DFT results

r2SCAN predicts that InB3Sb2As2 [Cm, #8] (remark: doubtful: differences from other cells or methods may come from unequal k-meshes, smearings or other settings; without LO-TO splitting) has a highest zone-center phonon frequency of 624 cm⁻¹.

LDA+U gives Cs3CuF6 [P-1, #2] (at a pressure of 2 GPa) a largest spin moment on one atom of 1.092 μB.

PET-OMat-S+D3(BJ) (machine-learned potential) gives BeInAlTeSe3 [P1, #1] (at a pressure of 6 GPa) a volume of 23 Å³ per atom.

r2SCAN gives TaSnSe2 [P-6m2, #187] (uniaxial [1-100] strain of -2.25%) a density of states within about 0.2 eV of the Fermi level of 0.378 states/eV per atom, a mean Fermi velocity of 5.549 10⁵ m/s, an energy relative to the unstrained cell of 4.485 meV/atom and a uniaxial stress, positive in tension of -2.849 GPa.

DD-RSH-CAM gives Pb3CdS4 [C2/m] a theoretical band gap of 1.4 eV.

PBEsol+D3 gives Ga2SiSe [I-42d, #122] a theoretical smallest direct gap of 1.084 eV.

HSE06 gives YTiAg4 [Cmmm, #65] (with the lattice vectors of YScAg4) a density of states within about 0.2 eV of the Fermi level of 0.320 states/eV per atom, a spin polarisation near the Fermi level of -7.06 % and a largest spin moment on one atom of 1.144 μB.

HSE06 predicts that Sr2Cu2In [Immm, #71] has a theoretical band gap of 0.0 eV.

r2SCAN gives ordered NbNiGe0.5Si0.5 [P4mm, #99] a lattice constant a of 3.584 Å, a lattice constant c of 6.476 Å, a density of 8.062 g/cm³ and a mean distance to the nearest neighbour of 2.424 Å.

MS-B86bl predicts that Cu3AuZn4 [P4/mmm] has a density of states within about 0.2 eV of the Fermi level of 0.249 states/eV per atom.

PET-OMat-S (machine-learned potential) predicts that ZnNbCu4 [F-43m, #216] has a shear modulus (Hill average) of 46.97 GPa, a Young's modulus (Hill average) of 126.6 GPa, an elastic constant C11 of 175.9 GPa, an elastic constant C12 of 119.1 GPa, an elastic constant C44 of 65.81 GPa and a Poisson's ratio (Hill average) of 0.347.

HISS predicts that MgVO3 [Cmcm, #63] (-0.8% (100) biaxial strain) has a lowest optical phonon at the zone centre (negative if imaginary) of 96.71 cm⁻¹.

TM gives In2Al3N5 [I-4m2] a volume of 12 Å³ per atom.

TPSS gives CuInSiSe4 [I-4, #82] a theoretical smallest direct gap of 1.090 eV.

PBEsol predicts that β-gallium sesquioxide (-1.5% (001) biaxial strain) (remark: without LO-TO splitting) has a highest zone-center phonon frequency of 740 cm⁻¹. Experimentally, unstrained Ga2O3 (monoclinic beta, C2/m) has a highest zone-centre phonon of 766.9 cm⁻¹ (single crystal, 293 K, polarized micro-Raman).

MACE-MPA-0 (machine-learned potential) predicts that yttrium pentaphosphide [P21/m, #11] (uniaxial [010] strain of -0.8%) (remark: without LO-TO splitting) has a highest zone-center phonon frequency of 370 cm⁻¹.

HSE06 gives Sr2ZnSbBi [Pmmn, #59] a theoretical band gap of 0.3 eV.

PBEsol predicts that MgBeGe2P4 [I-4, #82] (-2.4% (001) biaxial strain) (remark: without LO-TO splitting) has a highest zone-center phonon frequency of 566 cm⁻¹.

r²SCAN+rVV10 predicts that Ta2NbVS8 [Pmm2] (remark: doubtful: it includes the strain energy of another functional's geometry) has a formation energy of -1.2 eV per atom.

HSE06 gives BaNiSn3 [I4mm, #107] (+1% (001) biaxial strain) (remark: without LO-TO splitting) a highest zone-center phonon frequency of 185 cm⁻¹.

PET-MAD-S 1.6 (machine-learned potential) gives WIrGe [F-43m, #216] a bulk modulus of 208 GPa.

SevenNet-0 (machine-learned potential) gives ordered Hf0.5Ti0.5GeO4 [Imm2, #44] a volume of 11 Å³ per atom.

PBEsol+DMFT predicts that Ni3Ag [Pmm2, #25] has a largest lasting moment of a d shell in the paramagnet of 0.416 μB, a largest instantaneous moment of a d shell of 1.028 μB and a mass enhancement of the quasiparticles of 2.720.

HSE06 predicts that NaLi2Sb [Fm-3m, #225] (remark: without LO-TO splitting) has a highest zone-center phonon frequency of 303 cm⁻¹.

LDA predicts that zinc-blende indium monophosphide (under +5.4% shear between [001] and [110]) has a theoretical smallest direct gap of 0.347 eV. When unstrained InP (sphalerite, F-43m) is measured, the band gap is 1.35 eV (at Γ).

TM gives HfZrPd4 [F-43m] a theoretical band gap of 0.0 eV.

PBEsol predicts that ordered Ca3In0.5Ga0.5O [Fm-3m, #225] (at a pressure of 4 GPa) has a volume of 20 Å³ per atom.

PET-MAD-S 1.6 (machine-learned potential) predicts that InGa4P4Sb [R3m] has a formation energy of -0.4 eV per atom.

HSE06 predicts that AlFeO3 [Amm2, #38] (remark: not the ground state) has a net magnetic moment of 1.0 μB per atom. Experiment gives AlFeO3 (orthorhombic, Pna21) a saturation moment per atom of 0.08 μB (powder, approximate, spontaneous magnetization per Fe).

GFN1-xTB (tight binding) gives Ti6O [P-31m, #162] a lowest optical phonon at the zone centre (negative if imaginary) of 158.4 cm⁻¹.

PET-OMAD-S (machine-learned potential) predicts that Ba2PI [R3m] has a bulk modulus of 24 GPa.

r2SCAN gives OsSb4 [C2221, #20] a volume of 26 Å³ per atom.